Simulation summary

[r²SCAN+rVV10] magnesium telluride [Cmc2_1]: cell volume per atom = 30.7 Å3/atom; vs measured: MgTe (P63mc): volume = 32.42 Å³/atom (diffraction)
[r²SCAN+rVV10] Pd2S [Immm]: cell volume per atom = 15.5 Å3/atom
[r²SCAN] Cu5Ag4O10 [P-1]: cell volume per atom = 12.2 Å3/atom
[r²SCAN] AlTiTaN4 [Pnma]: cell volume per atom = 10.9 Å3/atom
[r²SCAN+rVV10] Nb4P3N [C2/m]: cell volume per atom = 14.8 Å3/atom
[r²SCAN+U] copper germanate [Cc]: cell volume per atom = 9.5 Å3/atom; vs measured: CuGeO3 (Pmma): volume = 11.95 Å³/atom (diffraction)
[r²SCAN] Co2Fe [I4/mmm]: cell volume per atom = 11.2 Å3/atom
[r²SCAN] ZnCu2V [Pmma]: cell volume per atom = 12.4 Å3/atom